DFT results

Task: estimate the HSE06 result for Y$_2$ZnSnN$_4$ (yttrium zinc tin nitride) (space group Pm).
Answer: calculated band gap 1.17 eV

Task: estimate the HSE06+D3 result for PtS$_2$Cl$_2$ (space group C2/m) (+1.6% uniaxial deformation along [010]).
Answer: calculated band gap 1.20 eV

Task: estimate the HLE17 result for monoclinic HfO2 (space group P21/c) (+1.5% shear strain between [100] and [010]).
Answer: calculated minimum direct band gap 4.390 eV
In the lab, unstrained HfO2 (monoclinic, P21/c) shows a smallest direct gap of 5.61 eV (powder, 300 K, diffuse reflectance).

Task: estimate the r²SCAN result for intermetallic Mn$_2$Co$_4$Al$_3$In$_3$ (space group I4/mmm) (remark: doubtful: two programs disagree under PBEsol).
Answer: density 7.458 g/cm3, average nearest-neighbor distance 2.595 Å, unit-cell parameter a 4.215 Å and unit cell dimension c 19.32 Å

Q: What does PBEsol give for Zn$_4$CdSe$_4$Te (space group R3m) (at 0.5 gigapascals) (remark: without LO-TO splitting)?
A: The highest Γ-point phonon frequency is 231 1/cm.

Q: What does PBEsol give for CaEr2S3 (space group P-3m1)?
A: The E$_{form}$ is -2.24 eV/atom.

Task: estimate the AM05 result for Cd$_2$YSbO$_6$ (space group R3) (remark: doubtful: it includes the strain energy of another functional's geometry).
Answer: E$_{form}$ -1.81 eV/atom

Q: What does SevenNet-0 (machine-learned potential) give for intermetallic MnIn (space group P6/mmm) (-2% uniaxial deformation along [11-20])?
A: The elastic strain energy is 2.190 meV atom⁻¹ and the uniaxial stress (+ tensile, − compressive) is -1.759 GPa.